First-principles data

| Compound | Symmetry | System | Theory | Remark | Result | expt. |
|---|---|---|---|---|---|---|
| ClCsGeI2 | Pmmm | - | DFT-PBE | - | m_e* 0.79 m₀ | - |
| Ti8CN3 | P2/m | at 6 GPa | DFT (r2SCAN) | - | distance from Ti to its farthest first-shell neighbor 2.082 Å; ΔV/V -2.680 % | - |
| Cd5Se2Te3 | I-4m2 | external pressure of 4 GPa | r2SCAN+rVV10 | - | calculated E_g 1.16 eV | CdSe0.4Te0.6 (alloy) at ambient pressure: band gap = 1.32 eV (minimum of gap versus composition) |
| Co3PdSi8 | Cmmm | - | GFN1-xTB (tight binding) | without LO-TO splitting | top zone-centre optical mode 397 cm-1 | - |
| copper bismuth chloride (CuBiCl4) | C2/m | - | PBE+D3(BJ) | - | calculated minimum direct band gap 0.672 eV | - |
| Hf4ZrN5 | R-3m | +2% biaxial strain in the (010) plane | PET-OMAD-S (machine-learned potential) | - | strain energy 13.47 meV per atom; mean in-plane stress σ_∥ (positive = tensile) 9.049 GPa | - |
| alpha-Si3N4 | P31c | - | GFN1-xTB (tight binding) | - | atomic volume 11.4 Å³ per atom | volume = 10.49 Å³/atom (diffraction) |
| CuGaSSe | Cc | under biaxial strain of +2.4% in the (100) plane | DFT (r2SCAN) | - | calculated minimum direct band gap 0.471 eV | unstrained CuGaSSe (I-42d): band gap = 2.08 eV (experimental value quoted from Samanta) |
| hafnium zirconium titanium silicide (HfZr2TiSi4) | Pm | - | DFT-PBEsol | doubtful: the average over energy may be far from the value at the Fermi level itself, and can even change the other way | density of states N(E) averaged over approximately E_F ± 0.4 eV 0.349 states/eV per atom | - |
| chromium tantalum selenide (CrTaSe4) | - | 2D form, +0.8% uniaxial strain along the shortest lattice vector | DFT-PBEsol | - | E_vac − E_F 5.06 eV | - |
| strontium calcium hafnium oxide (SrCaHf2O6) | P4/mmm | - | HSE06@PBE | - | calculated minimum direct band gap 5.889 eV | - |
| magnesium nickel boride (MgNiB) | P6222 | - | DFT-PBE | - | unit-cell edge length a 5.044 Å; length of lattice vector c 9.244 Å | - |
| Ni4NbZrSi4 | Cmmm | - | MACE-MPA-0 (machine-learned potential) | - | heat of formation -0.70 eV/atom | - |
| intermetallic MnFeNi | P3m1 | uniaxial ε_[0001] = -2.25%, ε_⊥ = 0 | DFT-PBEsol | - | average distance from each atom to its closest neighbor 2.352 Å; min. Ni–1NN distance 2.427 Å; distance from Ni to its farthest first-shell neighbor 2.444 Å | - |
| mercury zinc selenide (HgZnSe2) | P3m1 | - | mBJ | - | directionally averaged hole effective mass (harmonic mean) 0.303 m₀ | - |
| Ag2Ga2SSe3 | P3m1 | - | PBE+D3(BJ) | - | atomic volume 24.5 Å³ per atom | - |